Simulation summary

Crystal; Space group; Case; lab value; Method; Remark; Result
PbSn4Te5; #166; -; -; MACE-MPA-0 (machine-learned potential); -; lowest optical-branch frequency at the BZ center (negative for an imaginary mode) 10.84 cm⁻¹
γ-indium monoselenide; #160; -; smallest direct gap = 1.35 eV (rhombohedral); M05; -; calculated direct band gap 2.014 eV
NiAs-type AlAs; P63/mmc; +2.4% biaxial strain in the (0001) plane, other dimensions held; -; SCAN; -; "DOS within ~0.2 eV of E_F 0.143 states/eV per atom; strain energy per atom 13.12 meV per atom; ⟨σ_∥⟩ (tension positive) 4.755 GPa"
SrInAs; #156; -; -; GGA-PBEsol; -; θ_D from the mean sound velocity 219.5 K
La2Ni3Ge; #187; (0001) plane strained biaxially by +0.5%; -; MACE-MPA-0 (machine-learned potential); -; "strain energy per atom 0.411 meV per atom; ⟨σ_∥⟩ (tension positive) 0.647 GPa"
Ag2ZnPbS4; #82; -; -; r²SCAN; -; volume 23.7 Å3/atom
Rb4SSe; P4/mmm; -1% biaxial strain in the (001) plane; -; HSE; -; lowest optical-branch frequency at the BZ center (negative for an imaginary mode) 47.03 cm⁻¹
ordered TiTa0.5Nb0.5C2; #99; -; -; PET-MAD-S 1.6 (machine-learned potential); -; volume 10.7 Å3/atom
YPd2Al; #166; -; -; SCAN; -; volume 18.6 Å3/atom
cubic lutetium pyrogermanate; -; -; Lu2Ge2O7 (P41212): volume = 12.57 Å³/atom (diffraction); r2SCAN+rVV10; -; volume 10.7 Å3/atom
CdHg2S3; #36; -; -; GGA-PBEsol; -; E_form -0.34 eV/atom
L21 NbFe2Al; -; (110) plane strained biaxially by +1%; -; LDA; -; volume 12.3 Å3/atom
Sc2N; P63mc; +1.2% biaxial strain in the (11-20) plane; -; r²SCAN; -; volume 16.4 Å3/atom
Mg2ZnO3; #129; under uniaxial strain of +1.5% in the [100] direction; -; ωB97X; -; calculated direct band gap 9.961 eV
BaCa4Cd; #123; (001) plane strained biaxially by -3%; -; HSEsol; -; lowest optical-branch frequency at the BZ center (negative for an imaginary mode) 34.04 cm⁻¹
La2AgCuSi2; P-6m2; -; -; GGA-PBEsol; -; "Voigt-Reuss-Hill Poisson ratio ν_VRH 0.277; speed of sound (longitudinal, polycrystalline) 4.783 km s⁻¹; S-wave velocity of the polycrystalline material 2.657 km s⁻¹; θ_D from the mean sound velocity 315.5 K"
NiZnTe; #129; -; -; MACE-MPA-0 (machine-learned potential); without LO-TO splitting; top zone-centre optical mode 137 cm⁻¹
Y2TiRh3; #123; -; -; LDA; -; E_form -0.76 eV/atom
ordered Sc2Se2Te0.5S0.5; #12; -; -; GGA-PBEsol; -; bulk modulus B 49 GPa
ordered SrCaMgSb1.5As0.5; #8; -; -; SOGGA; -; volume 29.3 Å3/atom
CdZn3Se3Te; R3m; -; -; mTASK; -; hole effective mass (harmonic mean over directions) 0.354 m_e
Al6N5P; P31m; +2.4% biaxial strain in the (0001) plane, other dimensions held; -; r²SCAN; -; "avg. NN distance r_NN 1.955 Å; d_min(Al–first shell) 1.903 Å; largest Al–ligand distance in the first coordination shell 2.037 Å"
MgVO3; #63; (100) plane strained biaxially by -0.8%; -; r²SCAN; -; "largest local magnetic moment (spin contribution) 0.786 μB; strain energy per atom 1.560 meV per atom; ⟨σ_∥⟩ (tension positive) -2.273 GPa"
PbBe3TeSSe2; #8; -; -; r²SCAN; -; "crystal density 5.269 g/cm3; avg. NN distance r_NN 2.329 Å; a 7.712 Å; lattice constant b 7.984 Å; unit cell dimension c 5.709 Å; conventional unit cell angle β 98.28 deg"